{"compound": "Cs2MgZnTl2F8", "space_group": "Amm2", "method": "GAM", "formation energy from the elements [eV/atom]": -2.61}
{"compound": "Na2PtSe2", "space_group": "Cmc2_1", "method": "DFT (PBEsol)", "formation energy from the elements [eV/atom]": -0.79}
{"compound": "NiAgCu12Ge2", "space_group": "Imm2", "method": "DFT (PBEsol)", "formation energy from the elements [eV/atom]": 0.00}
{"compound": "Zr3Ta3NiGe2", "space_group": "P-62m", "method": "r2SCAN+rVV10", "remark": "doubtful: it includes the strain energy of another functional's geometry", "formation energy from the elements [eV/atom]": -0.36}
{"compound": "Cs4CaF5", "space_group": "I4/m", "method": "DFT (PBEsol)", "formation energy from the elements [eV/atom]": -2.77}
{"compound": "orthorhombic GeS", "space_group": "Pnma", "method": "PET-MAD-S 1.6 (machine-learned potential)", "remark": "doubtful: it includes the strain energy of another functional's geometry", "formation energy from the elements [eV/atom]": -0.27, "experimental value": "formation enthalpy = -69 kJ/mol (orthorhombic)"}
{"compound": "Co3Ga2Al2", "space_group": "R-3m", "method": "DFT-LDA", "remark": "doubtful: it includes the strain energy of another functional's geometry", "formation energy from the elements [eV/atom]": -0.48}
{"compound": "Al3GaSb4", "space_group": "P-43m", "method": "DFT (PBEsol)", "formation energy from the elements [eV/atom]": -0.11}
{"compound": "Ir4Pt5", "space_group": "I4/mmm", "method": "DFT (r2SCAN)", "formation energy from the elements [eV/atom]": 0.08}
{"compound": "Sr2SnPbH12", "space_group": "R-3", "method": "DFT-LDA", "remark": "doubtful: it includes the strain energy of another functional's geometry", "formation energy from the elements [eV/atom]": -0.06}
{"compound": "sodium iodate", "space_group": "Pnma", "method": "r2SCAN+rVV10", "formation energy from the elements [eV/atom]": -1.09, "experimental value": "formation enthalpy = -481.8 kJ/mol (298.15 K, National Bureau of Standards evaluation of thermochemical measurements)"}
{"compound": "YLuNi2In4", "space_group": "Amm2", "method": "r2SCAN+rVV10", "formation energy from the elements [eV/atom]": -0.53}
{"compound": "CdHg4SeS4", "space_group": "P1", "method": "DFT-LDA", "remark": "doubtful: it includes the strain energy of another functional's geometry", "formation energy from the elements [eV/atom]": -0.37}
{"compound": "HfZrPtSe6", "space_group": "Cm", "method": "MS-B86bl", "remark": "doubtful: it includes the strain energy of another functional's geometry", "formation energy from the elements [eV/atom]": -0.96}
{"compound": "Hf3NbAg4Ge8", "space_group": "I4mm", "method": "PET-OMat-S (machine-learned potential)", "formation energy from the elements [eV/atom]": -0.24}
{"compound": "Al5GaN2As4", "space_group": "Cm", "method": "DFT (r2SCAN)", "formation energy from the elements [eV/atom]": -0.52}
{"compound": "Ta2CrS5Se", "space_group": "Cm", "system": "nanosheet, 1 layer", "method": "DFT (PBEsol)", "remark": "doubtful: it includes the strain energy of another functional's geometry", "formation energy from the elements [eV/atom]": -0.97}
{"compound": "B3PN2", "space_group": "Cmcm", "method": "DFT-LDA", "remark": "doubtful: it includes the strain energy of another functional's geometry", "formation energy from the elements [eV/atom]": -0.74}
{"compound": "In7Te10", "space_group": "R32", "method": "OFR2", "remark": "doubtful: it includes the strain energy of another functional's geometry", "formation energy from the elements [eV/atom]": -0.38}
{"compound": "YPtP", "space_group": "P-6m2", "method": "hybrid DFT (HSE06)", "remark": "doubtful: it includes the strain energy of another functional's geometry", "formation energy from the elements [eV/atom]": -1.58}
{"compound": "AgGe2As3", "space_group": "Cc", "method": "DFT (PBEsol)", "formation energy from the elements [eV/atom]": 0.06}
{"compound": "TlCdBr3", "space_group": "Pnma", "method": "r2SCAN+SOC", "remark": "doubtful: it includes the strain energy of another functional's geometry", "formation energy from the elements [eV/atom]": -1.12}
{"compound": "Ti8C4NO3", "space_group": "R-3m", "method": "SevenNet-l3i5 (machine-learned potential)", "formation energy from the elements [eV/atom]": -1.65}
{"compound": "ZrTi2Sn2S10", "space_group": "C2/m", "system": "sheet, 1 layer", "method": "rVV10", "formation energy from the elements [eV/atom]": -0.98}
{"compound": "MgCdZr6", "space_group": "Cmmm", "method": "hybrid DFT (HSE06)", "remark": "doubtful: it includes the strain energy of another functional's geometry", "formation energy from the elements [eV/atom]": 0.02}
{"compound": "CsRb3KNaAs2", "space_group": "P3m1", "method": "MS1", "remark": "doubtful: it includes the strain energy of another functional's geometry", "formation energy from the elements [eV/atom]": -0.32}
{"compound": "CdZn5Se4TeS", "space_group": "P3", "method": "WC", "remark": "doubtful: it includes the strain energy of another functional's geometry", "formation energy from the elements [eV/atom]": -0.62}
{"compound": "La18Ir3CoNi2", "space_group": "P-1", "method": "hybrid DFT (HSE06)", "remark": "doubtful: it includes the strain energy of another functional's geometry", "formation energy from the elements [eV/atom]": -0.26}
{"compound": "Rb3O4F", "space_group": "I4/mmm", "method": "DFT-LDA", "remark": "doubtful: it includes the strain energy of another functional's geometry", "formation energy from the elements [eV/atom]": -1.42}
{"compound": "La6Pt4NiAuIn6", "space_group": "P-62m", "method": "PET-OMat-S (machine-learned potential)", "formation energy from the elements [eV/atom]": -0.89}
{"compound": "Ti2WB2", "space_group": "P4/mbm", "method": "DFT-LDA", "remark": "doubtful: it includes the strain energy of another functional's geometry", "formation energy from the elements [eV/atom]": -0.69}
{"compound": "LiB6C", "space_group": "Amm2", "method": "PET-MAD-S 1.6 (machine-learned potential)", "formation energy from the elements [eV/atom]": -0.30}